Computed values

At the DFT-PBE level, a (112̄0)-oriented surface of CaZrSb₂ (space group R3̄m) (6.3 Å thick film) shows a specific surface energy of 0.89 J m-2.

At the DFT-PBEsol level, titanium arsenide (space group P6₃/mmc) shows a length of lattice vector a of 3.601 angstrom and a lattice parameter c of 11.97 angstrom. Experiment gives it a = 3.642, c = 12.092 Å (powder XRD).

At the MACE-MPA-0 (machine-learned potential) level, the (100) surface of HfTiGe2Si2 (space group C2) (4.3 Å film) shows a specific surface energy of 1.24 J m-2.

According to DFT-r2SCAN, a neutral O monovacancy (VO) (next to 3 La, 6 O and 3 Y) in LaY₂LuO₆ (space group P3m1) (30-atom cell, chemical potentials of the pure elements) has a defect formation enthalpy ΔH_f of 6.77 eV.

At the DFT-PBEsol level, the (10-10) surface of AlCu (space group R-3m) (5.6 Å film) shows an E_vac − E_F of 4.46 eV.

According to DFT (LDA), Y₂Ni₂SiTe (space group R3m) has a direction-averaged hole mass m_h (harmonic mean) of 0.361 mₑ, a polycrystalline shear modulus in the Voigt-Reuss-Hill approximation of 54.05 GPa, a Young's modulus (Voigt–Reuss–Hill average) of 138.4 GPa, an elastic stiffness constant C11 of 177.0 GPa and an elastic stiffness constant C12 of 66.42 GPa.

According to DFT (LDA), In₂GaAlSb₃As (space group Pmm2) has a formation energy per atom of -0.12 eV per atom.

According to DFT-PBEsol, S-site Bi (BiS) in Y₂SSe₂ (space group P6̄m2) (1 in every 7, with -1% equibiaxial strain parallel to (0001) in the ordered crystal's frame) has a length of lattice vector a of 4.281 angstrom, a lattice parameter c of 8.905 angstrom, a mean dopant–neighbour distance over the 3 closest atoms of 2.839 angstrom and a relative change in volume per atom of -0.529 %.

At the DFT-HSE06 level, tetragonal strontium titanate (space group I4/mcm) shows a calculated band gap E_g of 3.35 eV. When it is measured, the band gap is 3.2 eV (single crystal, 4.2 K, spectroscopic ellipsometry).

At the SevenNet-0+D3(BJ) (machine-learned potential) level, a neutral Al monovacancy (VAl) in elpasolite dipotassium sodium hexafluoroaluminate (40-atom cell, chemical potentials of the pure elements) shows a defect formation enthalpy ΔH_f of 16.84 eV.

At the DFT-r2SCAN level, a (110)-oriented surface of body-centered cubic gold (11.5 Å thick film) (remark: doubtful: it includes the strain energy of another functional's geometry) shows a specific surface energy of 0.86 J m-2. In the lab, Au (Fm-3m) shows a mean surface energy of 1.41 J/m² (near melting point).

According to DFT (LDA), NbWCN (space group P3m1) has an electronic DOS in a window of about ±0.2 eV centered on the Fermi energy of 0.155 states/eV per atom and an average v_F of 3.372 10⁵ m/s.

According to DFT-PBEsol, Te-site P (PTe) (site 2 of 2) in Cd₆SSe₃Te₂ (space group P3m1) (1 out of 6) (remark: doubtful) has an energy of substitution of 1.15 eV.

According to MACE-MPA-0 (machine-learned potential), beta-MgPd₃ has a V/N of 15.9 Å^3/atom.

According to DFT-PBEsol, a (100)-cut slab of WGeSi (roughly 8 Å in thickness, outermost Ge sites occupied by Ti) has an electronic DOS in a window of about ±0.2 eV centered on the Fermi energy of 0.575 states/eV per atom.

According to DFT-r2SCAN, the (001) surface of rock-salt MgS (space group Fm-3m) (15.7 Å film) (remark: doubtful: it includes the strain energy of another functional's geometry) has a specific surface energy of 0.51 J m-2.

At the MACE-MPA-0 (machine-learned potential) level, a (110)-oriented surface of alpha-ThSi2-type strontium disilicide (10.9 Å thick film) shows a specific surface energy of 0.67 J m-2.

At the GLLB-SC level, a 2D form of boron nitride (space group P6̄m2) (layer count 3) shows an average electron effective mass of 0.54 mₑ.

At the DFT-PBEsol level, a neutral C monovacancy (VC) (site 2 of 5) in Ta₂Si₃C₅ (space group R3m) (40-site supercell) shows an electronic DOS in a window of about ±0.4 eV centered on the Fermi energy of 0.303 states/eV per atom.

According to WC, Ti-site Nb (NbTi) in TiFeSb (space group F4̄3m) (1 out of 8) has an electronic DOS in a window of about ±0.4 eV centered on the Fermi energy of 0.900 states/eV per atom, a spin polarisation near the Fermi level of -58.74 %, a total spin magnetic moment of the cell of 6.778 μ_B and a max. atomic spin moment m_s of 1.165 μ_B.

According to DFT-r2SCAN, the (0001) surface of α-Al2O3 (space group R-3c) (4.3 Å film) has an E_vac − E_CBM of 1.76 eV. Experimentally, Al2O3 (amorphous) has an electron affinity of 3 eV.

According to DFT-PBE, a neutral Ga monovacancy (VGa) (next to 3 As and 1 Sb) in CuPt-ordered Ga₂AsSb (space group R3m) (28-site supercell) has an electronic DOS in a window of about ±0.4 eV centered on the Fermi energy of 0.304 states/eV per atom.

According to DFT-PBE, a (110)-oriented surface of Fe₂CoPd (space group P4/mmm) (5.8 Å thick film) has a mean nearest-neighbor separation of 2.464 angstrom, a geometric slab thickness excluding atomic radii of 3.946 angstrom and a shortest interatomic distance of 2.371 angstrom.

According to PET-OMat-S (machine-learned potential), the neutral C self-interstitial (Cᵢ) in GeSiC₂ (space group R3m) (28-atom cell, chemical potentials of the pure elements) has a defect formation enthalpy ΔH_f of 4.95 eV.